| formula | space group | case | experimental value | theory | remark | result |
|---|---|---|---|---|---|---|
| tetragonal Cs$_2$PbSnI$_6$ | P4/m, #83 | P = 4 GPa | - | DFT (LDA) | - | mean atomic volume 38 Å³ per atom |
| CoTa2O6 | P42/mnm | - | optical gap = 3.22 eV (taking the gap as direct, at an unstated temperature, by diffuse reflectance, on a powder) | DFT (PBEsol) | - | theoretical electronic band gap 0.2 eV |
| CsRbHfF6 | P3m1 | - | - | DFT (PBE) | - | mean atomic volume 20 Å³ per atom |
| tetragonal HfVNiSi$_2$ | I$\bar{4}$m2, #119 | - | - | DFT (PBEsol) | - | heat of formation -0.5 eV atom⁻¹ |
| hexagonal LiAg$_3$ | P6$_3$/mmc, #194 | (0001)-plane biaxial strain: +3%, cell clamped out of plane | - | PBE+D3(BJ)-ATM | - | N(E$_F$) 0.313 states/eV per atom; ΔE vs. the undeformed cell 15.21 meV atom⁻¹; average in-plane stress (tensile positive) 4.639 GPa |
| trigonal TaNbC | P3m1, #156 | P3m1 chemical order, 17% hetero-pairs | - | MS2 | doubtful: it includes the strain energy of another functional's geometry | heat of formation -0.6 eV atom⁻¹ |
| InBCO | - | sheet | - | AM05 | - | theoretical smallest direct gap 0.734 eV |
| monoclinic tungsten trioxide | P2$_1$/c, #14 | +0.8% strain applied along the [001] axis | WO3 (monoclinic, P21/c): a = 7.297, b = 7.528, c = 7.68 Å (powder, P21/n setting, XRD Rietveld refinement, on the paper's own axes) | DFT (PBE) | - | unit cell dimension c 7.932 angstrom |